{"formula": "Ga5Al3As8", "sg": "R3m", "case": "25% unlike-species pairs, R3m ordering", "xc": "MS0", "remark": "doubtful: it includes the strain energy of another functional's geometry", "formation energy [eV atom⁻¹]": -0.47}
{"formula": "HfZrAg4", "sg": "Immm", "xc": "DFT-LDA", "remark": "doubtful: it includes the strain energy of another functional's geometry", "formation energy [eV atom⁻¹]": -0.10}
{"formula": "GeBi2Te4", "sg": "I-4m2", "xc": "r²SCAN", "formation energy [eV atom⁻¹]": -0.06, "experimental value": "GeBi2Te4 (R-3m): formation enthalpy = -149.8 kJ/mol, or -0.2218 eV/atom (powder, 298 K, EMF of concentration cells)"}
{"formula": "FrLiHgTe2", "sg": "I-4m2", "xc": "PET-MAD-S 1.6 (machine-learned potential)", "formation energy [eV atom⁻¹]": -0.89}
{"formula": "RhPtCu2Al2", "sg": "Fmm2", "xc": "BLYP", "remark": "doubtful: it includes the strain energy of another functional's geometry", "formation energy [eV atom⁻¹]": -0.26}
{"formula": "InGaP2", "sg": "Pmm2", "xc": "r²SCAN", "formation energy [eV atom⁻¹]": 0.18}
{"formula": "BeHg4Te5", "sg": "I-4", "xc": "r²SCAN", "formation energy [eV atom⁻¹]": -0.24}
{"formula": "CoNi5Ge3", "sg": "Amm2", "xc": "GGA-PBEsol", "formation energy [eV atom⁻¹]": -0.32}
{"formula": "Ti3Mn5Co3Zn", "sg": "P3m1", "xc": "GGA-PBEsol", "formation energy [eV atom⁻¹]": -0.27}
{"formula": "RhCo4", "sg": "I4/m", "xc": "BEEF-vdW", "remark": "doubtful: it includes the strain energy of another functional's geometry", "formation energy [eV atom⁻¹]": 0.06}
{"formula": "YGaB2O6", "sg": "R-3", "xc": "r²SCAN", "formation energy [eV atom⁻¹]": -2.89}
{"formula": "Hf2ReMn3", "sg": "R-3m", "xc": "MACE-MPA-0 (machine-learned potential)", "formation energy [eV atom⁻¹]": -0.34}
{"formula": "RuGe", "sg": "Pnma", "xc": "BLYP", "remark": "doubtful: it includes the strain energy of another functional's geometry", "formation energy [eV atom⁻¹]": 0.03}
{"formula": "rock-salt zinc monoselenide", "xc": "PET-MAD-S 1.6 (machine-learned potential)", "formation energy [eV atom⁻¹]": -0.55, "experimental value": "ZnSe (α, F-43m): formation enthalpy = -157.8 kJ/mol (298.15 K, second-law evaluation, uncertainty 13, torsion-effusion vapour pressure)"}
{"formula": "WReS2Se2", "sg": "P-6m2", "xc": "DFT-LDA", "formation energy [eV atom⁻¹]": -0.53}
{"formula": "Zr3TiS8", "sg": "Cmmm", "xc": "r²SCAN", "formation energy [eV atom⁻¹]": -1.61}